Simulation summary

r2SCAN meta-GGA gives SrCaZr2O6 in Imm2 a volume per atom of 13.6 Å³/atom. HSE06 hybrid DFT gives Fe2OSe in Cmmm a magnetization M of 0.00 μ_B/atom. HSE06@PBE predicts that β-germanium nitride (+3% biaxial (0001) strain at constant perpendicular cell length) has a computed electronic band gap of 2.73 eV. GW (G0W0 from PBE) gives h-BN in P63/mmc (+1.6% uniaxial strain along [1-100]) a computed smallest direct gap of 5.029 eV. In the lab, BN (hexagonal (layered), P63/mmc) shows a smallest direct gap of 6.42 eV (film, 300 K, photocurrent excitation spectroscopy).